Computed values

compound; symmetry; case; functional; result; experiment
Ag₃VS₃Se; R3m, No. 160; Cd substituting for Ag, 1 of 12 replaced; HSE06; substitution energy -0.83 eV; -
alpha-Mg₂C₃; -; -; HSE06; "lattice constant a 5.266 Å; lattice constant b 6.399 Å; lattice constant c 3.720 Å; density 2.243 g/cm³; mean distance to the nearest neighbour 1.668 Å; mean distance from Mg to its 5 nearest neighbours 2.284 Å"; a = 5.279 Å (powder X-ray diffraction, on the paper's own axes), density = 2.204 g/cm³ (X-ray)
La₂SnO₅; Pbam, No. 55; Ga substituting for Sn, 1 of 4 replaced; r2SCAN; "net spin moment of the cell 1 μB; largest spin moment on one atom 0.243 μB"; -
NiNb₂S₆; C2/m, No. 12; neutral S vacancy (next to 2 Nb and 1 Ni), 27-atom supercell; LDA; density of states within about 0.4 eV of the Fermi level 0.303 states/eV per atom; -